trigonal Ga3P2As in P3m1, (11-20) face, 7.8 Å thick film; GGA-PBEsol; calculated band gap 1.03 eV
Pd2TeSe3 in P21; GGA-PBEsol; calculated band gap 0.00 eV
LuLa in P-6m2; r²SCAN; calculated band gap 0.00 eV
rutile-type ZrO2 in P42/mnm, (001) surface, 4.8 Å film; HSE06@PBE; calculated band gap 4.36 eV [lab value: ZrO2 (phase not stated): band gap = 5.8 eV (gate oxide)]
tetragonal calcium molybdate in I41/a, (001) face, 5.5 Å thick film; r²SCAN; calculated band gap 4.08 eV [lab value: bulk CaMoO4 (tetragonal scheelite, I41/a): band gap = 4.5 eV (single crystal, optical absorption)]
silicon nitride, slab cut parallel to the (0001) plane, around 7 angstroms thick, outermost nitrogen swapped out for antimony; HSE06@PBE; calculated band gap 2.25 eV
tetragonal SnTiSr2O6 in I4/m, (100) face, 8.5 Å thick film; PBE0; calculated band gap 4.59 eV
lonsdaleite (carbon), (0001) face, 6.2-Å-thick slab passivated with hydrogen; non-SCC DFTB+LJ (tight binding); calculated band gap 8.52 eV [lab value: bulk C (phase not stated): band gap = 5.4 eV]
monoclinic LiNa2N3C3O3 in Cm; GW (G0W0 from PBE); calculated band gap 7.63 eV
tetragonal GaInZnTe4 in I-4; HSE06@PBE; calculated band gap 1.64 eV
trigonal ZrPbBr6 in P312, nanosheet, 3 ML; HSE06@PBE; calculated band gap 3.92 eV
orthorhombic hafnia in Pca21, (100) face, 10.4 Å thick film; r²SCAN; calculated band gap 4.65 eV [lab value: bulk HfO2 (amorphous): band gap = 5.7 eV (electron energy loss spectroscopy)]
orthorhombic MoWO6 in Amm2, nanosheet, 1L; HSE; calculated band gap 1.02 eV
monoclinic AlGa4InN6 in Cm, (010) face, 4.9 Å thick film; r²SCAN; calculated band gap 1.59 eV
monoclinic ZrHf2Se3Te3 in Cm, nanosheet, 2 ML; PBE+D3(BJ); calculated band gap 0.00 eV
monoclinic AlGaO3 in C2/m; HSE06@PBE; calculated band gap 5.07 eV [lab value: AlGaO3 (alloy, R-3c): band gap = 6.45 eV (film, XPS energy-loss onset)]